DFT-LDA gives Zn substituting for Al in GaAl2P2Sb (I-4m2) (1 in 10) (remark: doubtful) a net spin magnetisation per cell of 0.001 Bohr magnetons and a max. atomic spin moment m<sub>s</sub> of 0.000 Bohr magnetons.

HSE06 hybrid DFT predicts that a neutral Ge vacancy (site 1 of 3) in La2Pt3InGe4 (P-4m2) (30-atom cell) has a near-Fermi-level density of states (DOS, window half-width ≈ 0.4 eV) of 0.297 states/eV per atom.

WC predicts that AuCuB<sub>2</sub>S<sub>4</sub> (P1, No. 1) has a harmonic average of the effective mass of holes over crystal directions of 1.160 mₑ.

BEEF-vdW predicts that Pt<sub>2</sub>CoW(100) surface (I4/mmm, No. 139) (5.7 Å film) (remark: doubtful: it includes the strain energy of another functional's geometry) has a surface energy γ of 2.52 J m-2.

r2SCAN-L predicts that a neutral Ni vacancy (VNi) (next to 1 Pt and 7 Si) in Ni<sub>3</sub>PtSi<sub>5</sub> (P3m1, No. 156) (36-atom cell) has a near-Fermi-level density of states (DOS, window half-width ≈ 0.4 eV) of 0.315 states/eV per atom.

DFT (PBEsol) predicts that a Lu-for-Th substitution (LuTh) in ThLa<sub>2</sub>CaN<sub>4</sub> (I4/mmm, No. 139) (1 in 4) has a substitution energy E<sub>sub</sub> of 1.24 eV.

r2SCAN meta-GGA gives Si2CGe (Pmm2) a near-Fermi-level density of states (DOS, window half-width ≈ 0.4 eV) of 0.087 states/eV per atom.

WC predicts that Zr<sub>6</sub>B<sub>2</sub>CS<sub>3</sub>(100) surface (C2/m, No. 12) (22.5 Å film) (remark: doubtful: it includes the strain energy of another functional's geometry) has a surface energy γ of 1.41 J m-2.

PET-OMat-S (machine-learned potential) gives the (100) surface of Ni7As2Te (I4/mmm) (3.8 Å film) a surface energy γ of 1.09 J m-2.

PBEsol+D3 gives Ga<sub>2</sub>GeS(110) surface (I-42d, No. 122) (11.9 Å film) (remark: doubtful: it includes the strain energy of another functional's geometry) a surface energy γ of 0.81 J m-2.

HSE06 hybrid DFT gives Mo<sub>2</sub>WTa(010) surface (Immm, No. 71) (9.0 Å film) a near-Fermi-level density of states (DOS, window half-width ≈ 0.2 eV) of 0.576 states/eV per atom.

DFT (PBEsol) predicts that Ga<sub>2</sub>ScN<sub>3</sub>(110) surface (Cmc2<sub>1</sub>, No. 36) (9.7 Å film) has a conduction band minimum below the vacuum level of 2.66 eV.

OFR2 gives a neutral In-on-Sb antisite (site 4 of 4) in In5AlAs2Sb4 (Pmm2) (24-atom cell) a near-Fermi-level density of states (DOS, window half-width ≈ 0.4 eV) of 0.410 states/eV per atom.

DFT-LDA gives RbBrF<sub>2</sub>(11-20) surface (R-3m, No. 166) (9.1 Å film) an E<sub>vac</sub> − E<sub>VBM</sub> of 6.18 eV.

r2SCAN meta-GGA gives Sc<sub>3</sub>Y<sub>4</sub>(101) surface (I4/mmm, No. 139) (10.2 Å film) (remark: doubtful: it includes the strain energy of another functional's geometry) a surface energy γ of 1.14 J m-2.

WC gives Co<sub>3</sub>Si(100) surface (Pmmn, No. 59) (7.9 Å film) a near-Fermi-level density of states (DOS, window half-width ≈ 0.2 eV) of 1.106 states/eV per atom, a spin polarization near the Fermi level of -52.95 % and a max. atomic spin moment m<sub>s</sub> of 1.321 Bohr magnetons.

DFT (PBEsol) predicts that HgSn<sub>2</sub>S<sub>3</sub> (I4/mmm, No. 139) has a lowest optical phonon frequency at Γ (imaginary shown as negative) of 35.43 cm⁻¹.

r2SCAN meta-GGA gives PtRh<sub>2</sub>IrCa<sub>4</sub>Si<sub>4</sub> (Pm, No. 6) a mean bond length at the Pt site for 12-fold coordination of 2.823 Å and a mean bond length at the Ir site for 12-fold coordination of 2.817 Å.

DFT (PBEsol) gives a Ta-for-Cu substitution (TaCu) in 3R-copper aluminum dioxide (6.25% Ta) a net spin magnetisation per cell of 2 Bohr magnetons and a max. atomic spin moment m<sub>s</sub> of 0.514 Bohr magnetons.

vdW-DF-cx predicts that a neutral Mo vacancy (VMo) in MoW<sub>6</sub>Nb (P4/mmm, No. 123) (32-atom cell) has a near-Fermi-level density of states (DOS, window half-width ≈ 0.4 eV) of 0.519 states/eV per atom.

HSE06 hybrid DFT predicts that RhZr (Cmcm, No. 63) has an average volume per atom of 17.9 A^3/atom. In experiments on RhZr (Pm-3m), the volume is 17.89 Å³/atom (diffraction).

HSE06 hybrid DFT gives spinel CdIn2O4 (Fd-3m) a theoretical bandgap energy of 2.54 eV.

PET-MAD-S 1.6 (machine-learned potential) predicts that Ga<sub>2</sub>La<sub>3</sub>Ge<sub>4</sub> (C2/m, No. 12) has a formation energy per atom of -0.78 eV per atom.

N12 gives a neutral Cd vacancy (VCd) (site 3 of 3) in ordered Cd<sub>0.75</sub>Zn<sub>0.25</sub>Te (Pm, No. 6) (32-atom cell, from the pure elements) (remark: doubtful: it includes the strain energy of another functional's geometry) a defect formation energy of 2.45 eV.

DFT (PBEsol) gives CdZn<sub>5</sub>S<sub>2</sub>SeTe<sub>3</sub> (Cm, No. 8) a theoretical bandgap energy of 0.81 eV.

DFT (PBEsol) predicts that AlZnCu<sub>2</sub>Sc<sub>4</sub>(11-20) surface (R-3m, No. 166) (4.6 Å film) has a WF of 3.70 eV.

GW (G₀W₀@r2SCAN) predicts that HfSnGe<sub>2</sub>O<sub>7</sub> (C2, No. 5) has a theoretical largest E<sub>g</sub> near the Fermi energy of 4.533 eV and a theoretical energy of the lowest unoccupied state relative to the highest occupied state of 4.533 eV.

PET-OMat-S (machine-learned potential) gives Mn4Al4Si3Ge (I4mm) a formation energy per atom of -0.30 eV per atom.

r2SCAN meta-GGA gives the (11-20) surface of Co3PtNi2 (P3m1) (3.8 Å film) a WF of 4.59 eV.

MACE-MPA-0 (machine-learned potential) predicts that WRu6Al5 (Cmmm) has a Hill-averaged shear modulus G<sub>H</sub> of 133.4 GPa, an E<sub>Hill</sub> of 337.3 GPa, a Poisson's ratio (Voigt–Reuss–Hill average) of 0.264, a longitudinal wave speed c<sub>L</sub> in a polycrystal of 6.717 km s⁻¹, a transverse elastic wave velocity in the polycrystal of 3.804 km s⁻¹ and a Debye temperature derived from elastic moduli of 524.0 K.

RS-DDH predicts that TaBa<sub>2</sub>Li<sub>3</sub>N<sub>4</sub> (C2/c, No. 15) has a theoretical bandgap energy of 3.68 eV.

HSE06 hybrid DFT gives a Pb-for-Al substitution (PbAl) in AlZnZr<sub>2</sub> (I4/mmm, No. 139) (1 in 8) a near-Fermi-level density of states (DOS, window half-width ≈ 0.4 eV) of 0.602 states/eV per atom.